First-principles data

Within MACE-MPA-0 (machine-learned potential), L12 TiPd3 [Pm-3m] (remark: without LO-TO splitting) is found to have a highest phonon wavenumber at q = 0 (without LO–TO splitting) of 215 1/cm.
Experimentally, unstrained CuCl (F-43m) has a highest zone-centre phonon of 173 cm⁻¹ (single crystal, 80 K, Raman). Within DFT (PBE), gamma-CuCl (-1.5% (110) biaxial strain) (remark: without LO-TO splitting) is found to have a highest phonon wavenumber at q = 0 (without LO–TO splitting) of 149 1/cm.
rock-salt YN (ε_[110] = -0.8%, uniaxial) was studied in PET-OMat-S+D3(BJ) (machine-learned potential) (remark: without LO-TO splitting), where its highest phonon wavenumber at q = 0 (without LO–TO splitting) equals 203 1/cm.
Within PET-OMat-S (machine-learned potential), TaVSr2O6 [P4/mmm] (remark: without LO-TO splitting) is found to have a highest phonon wavenumber at q = 0 (without LO–TO splitting) of 792 1/cm.
Experiment gives unstrained S (Fddd) a highest zone-centre phonon of 476.8 cm⁻¹ (vibrational spectroscopy below 20 K). S [P3221] (ε_[1-100] = +1.5%, uniaxial) was studied in PET-MAD-S 1.6+D3(BJ) (machine-learned potential) (remark: without LO-TO splitting), where its highest phonon wavenumber at q = 0 (without LO–TO splitting) equals 459 1/cm.
Al3AgLa [I4mm] was studied in SevenNet-0 (machine-learned potential) (remark: without LO-TO splitting), where its highest phonon wavenumber at q = 0 (without LO–TO splitting) equals 313 1/cm.
AlScN2 [R3m] was studied in DFT (PBE) (remark: without LO-TO splitting), where its highest phonon wavenumber at q = 0 (without LO–TO splitting) equals 674 1/cm.
Within DFT-LDA, a nanosheet of GeSe (uniaxial Δa/a0 = +1.2%, with a the shortest lattice vector) (remark: without LO-TO splitting) is found to have a highest phonon wavenumber at q = 0 (without LO–TO splitting) of 236 1/cm.